Calculated properties

compound; space group; system; theory; remark; mean atomic volume [Å³ per atom]; measured
NaLiCl2; Amm2; -; PBEsol; -; 23.5; -
magnesium dititanate; Cmcm; -; PET-OMAD-S (machine-learned potential); -; 13.0; volume = 11.37 Å³/atom (diffraction)
Sc2In2S; R-3m; -1% [11-20] uniaxial strain; HSE06; -; 22.4; -
MgZnO2; P-4m2; +2% uniaxial strain along [001]; PBEsol; -; 11.9; -
elemental selenium; C2/m; external pressure of 4 GPa; HSE06+D3(BJ); -; 21.8; Se (P21/c) at ambient pressure: volume = 28.47 Å³/atom (173 K, diffraction)
CuC2N2O2; P-1; -; r2SCAN+D3(BJ); not the ground state; 12.4; -
BaIrRhO6; P312; -; SevenNet-0 (machine-learned potential); -; 15.5; -
ZnHfN2; P3m1; -; SCAN+rVV10; -; 11.8; -
Hf2Sn2Te3S5; P1; -; r2SCAN+D3(BJ); -; 27.1; -
MgCd2Zn2O5; R3m; -; LDA; -; 13.1; -
BaPdZnSi; R3m; -; PBEsol; -; 22.8; -
wurtzite indium(III) arsenide; -; ε_biax = -4.5% in the (0001) plane; BEEF-vdW; -; 28.3; unstrained InAs (F-43m): volume = 27.79 Å³/atom (diffraction)
NaTlS2; P-6m2; -; PBEsol+D3(BJ); -; 24.5; -
BSi2P; I-42d; -; HSE12; -; 15.0; -
strontium hexafluoroplumbate(IV); R-3; -; PBEsol; -; 13.6; SrPbF6 (P42/mmc): volume = 15.20 Å³/atom (diffraction)
SrGa4; I4/mmm; -; r2SCAN+rVV10; -; 20.6; volume = 21.19 Å³/atom (diffraction)
InGaTe2S; Cm; -; r2SCAN+D3(BJ); -; 28.9; -
Ca2ClFAt2; P-4m2; -; PET-MAD-S 1.6+D3(BJ) (machine-learned potential); -; 28.8; -
Ca3CdO4; Pmmm; -; PET-OMAD-S+D3(BJ) (machine-learned potential); -; 13.0; -
SiGeC2; Ama2; -; HISS; -; 13.9; -
Ga5AlN6; P3m1; -; LDA; -; 11.0; -
LiMoOsIn; F-43m; -; r2SCAN+SOC; -; 15.2; -
zinc-blende beryllium selenide; F-43m; -; GFN1-xTB (tight binding); -; 17.0; -
δ′-niobium mononitride; -; -0.8% [0001] uniaxial strain; LDA; -; 10.2; unstrained NbN (P63/mmc): volume = 10.55 Å³/atom (diffraction)
Zr3P2O3; Cmcm; -; r2SCAN+D3(BJ)-ATM; -; 17.6; -
MgLaY; I4mm; -; PET-OMat-S (machine-learned potential); -; 31.2; -
Ag4Ni; C2/m; -; EAM (force field); -; 16.1; -
monoclinic zirconium oxide; -; -; r2SCAN+rVV10; -; 11.7; volume = 11.74 Å³/atom (diffraction)
Zn3SnTe4; I-42m; -; PBEsol; -; 31.6; -
SnGeAs2; I-42d; -; PBEsol; -; 23.9; -
MgCuCd2Se4; I-42m; -; BEEF-vdW; -; 27.4; -
half-Heusler yttrium platinum antimonide; -; -2.25% [111] uniaxial strain; PET-OMAD-S (machine-learned potential); -; 23.0; unstrained YPtSb (F-43m): volume = 23.05 Å³/atom (diffraction)